Sm₇Mo₇O₃₀ (R-3) was studied in r²SCAN+U, where its energy of formation equals -2.8 eV/atom.
Within HSE06, tungsten dioxide (WO₂) (Pbcn) is found to have a volume of 11 Å³/atom. In experiments on WO2 (P21/c), the volume is 11.09 Å³/atom (diffraction).
Within HSE06, BaAuScTe₃ (Cmcm) is found to have a calculated band gap of 1.0 eV.
Within r²SCAN+DMFT at 600 K with no U on the anions, CsTmCoS₃ (Cmcm) (remark: 4f levels left out) is found to have a photon energy at which an insulator's absorption reaches 5 per μm by DMFT of 2.5 eV, a solar absorptance of an insulator's 200 nm film by DMFT of 27 %, an absorption coefficient at 633 nm by DMFT of 1.6 per μm, a reflectance at 633 nm by DMFT of 18 % and a gap of the paramagnet in DMFT's optics of 1.5 eV.
ordered Cd₀.₂₅Zn₀.₇₅Se (Pmn2₁) was studied in r²SCAN+rVV10, where its energy of formation equals -0.8 eV/atom.
RuAl3 (Pm-3m) was studied in r2SCAN, where its density equals 5.35 g/cm³, its energy above competing phases equals 190 meV/atom, its cohesive energy equals 4.68 eV/atom and its states at Fermi level equals 0.37 per eV per atom.
Within Boltzmann transport at a constant relaxation time (r²SCAN's bands fitted to HSE06's, with spin-orbit coupling), Au₃NbTe₄ (P-43m) (temperature: 900, bands: hse06, doping: 19) is found to have a Seebeck coefficient with 10¹⁹ holes per cm³ at 900 K from the bands alone of 389 μV/K, a conductivity mass with 10¹⁹ holes per cm³ at 900 K of 0.46 mₑ, a complexity factor with 10¹⁹ holes per cm³ at 900 K of 1.8, a peak power factor with holes at 900 K for 10 fs of 42.4 μW/(cm K²), a peak power factor with holes at 900 K for 10 fs along the best axis of 42.4 μW/(cm K²) and a ratio of the best axis's peak power factor with holes at 900 K to the worst axis's at that doping of 1.0.
A (110)-oriented surface of hydrogen fluoride (HF) (Cmc2₁) was studied in r²SCAN+rVV10, where its surface energy equals 0.1 J/m2.
tantalum dioxide (TaO₂) (Fm-3m) was studied in r2SCAN, where its volume equals 10 Å³/atom. Experimentally, TaO2 (I41/a) has a volume of 11.31 Å³/atom (diffraction).
Within linear response in r²SCAN, PrZn₂ (Imma) is found to have an electron-phonon coupling λ of 0.84.
Within HSE06 with independent particles, at long wavelengths, Cs2RbFeF6 (Fm-3m) is found to have a long-wave birefringence by independent particles on HSE06's bands of 0.000 and a long-wave refractive index by independent particles on HSE06's bands of 1.51.
Within r2SCAN, CsBa₂Pd₂Si₁₅ (R3) is found to have a density of 4.06 g/cm³, an energy above competing phases of 61 meV/atom, a cohesive energy of 4.37 eV/atom and a states at Fermi level of 0.38 per eV per atom.
Within HSE06, Y₂CS (P6₃/mmc) is found to have an energy of formation of -1.4 eV/atom.
Pt₇Ga (Fm-3m) was studied in linear response in r²SCAN, where its electron-phonon coupling λ equals 0.61.
TaMoNiBe3 (R3m) was studied in r2SCAN, where its volume equals 11 Å³/atom.
A (10-13)-oriented surface of Hf₄CN₃ (P6₃mc) was studied in r2SCAN, where its surface energy equals 2.2 J/m2.